Compound  Space group  Case  measured  Theory  Remark  Result
Ga3Cu3Si5P8S4  C2, #5  -  -  HSE06  -  formation energy -0.46 eV per atom
Mo3Ga2  P4/mbm  -  -  r2SCAN  -  computed band gap 0.00 eV
Hg3Mg3Li2SiS9  Cm, #8  -  -  r2SCAN+rVV10  -  formation energy -0.99 eV per atom
Pb2Zr3B4  P-3m1, #164  -  -  r2SCAN+rVV10  -  computed band gap 0.00 eV
ordered Sb2Te1.5Se1.5  Cm, #8  (010) surface  -  r2SCAN+rVV10  perhaps lowered by a distortion  surface energy 0.41 J/m²
Mo8Si15As  P4mm, #99  -  -  r2SCAN  -  bulk modulus 214 GPa
Al2BeC2  P-3m1, #164  -  -  r2SCAN  -  density 2.87 g/cm³; energy above competing phases 41 meV/atom; cohesive energy 5.45 eV/atom
CuIr2B  Cmcm, #63  (041) surface  -  r2SCAN  -  work function 5.01 eV
Bi4O7  P-1, #2  -  volume 15.47 Å³/atom (diffraction)  HSE06  -  volume 15.7 Å³ per atom
Bi2O3  Pbcn  (110) surface  -  r2SCAN  -  surface energy 0.23 J/m²
LaBi8Fe7(BO3)16  P-1  -  -  r2SCAN+U  the magnetic order is undecided  largest atomic moment 4.08 μB; magnetisation 0.07 T; lead of parallel spins over the best other order -7 meV per magnetic atom
BiBO3  P2_1/c, #14  start: r²SCAN  -  GW (G0W0 from r2SCAN)  -  computed band gap 5.12 eV
Mo26Sb  Im-3m, #229  dilute Sb impurity  -  LDA  -  heat of solution of the dopant 0.61 eV; heat of solution of the dopant at saturation 0.70 eV; change of volume by one atom of the dopant 3.5 Å³; binding energy of the dopant with a vacancy 0.67 eV
ScH2I  P2_1/c, #14  (100) surface  -  r2SCAN  -  ionization potential 6.32 eV
Ta7Ru16Al9  Fm-3m  -  -  r2SCAN  -  volume 14.4 Å³ per atom
ZnCu7Ni4  P6_3, #173  (0001) surface  -  r2SCAN  -  surface energy 1.58 J/m²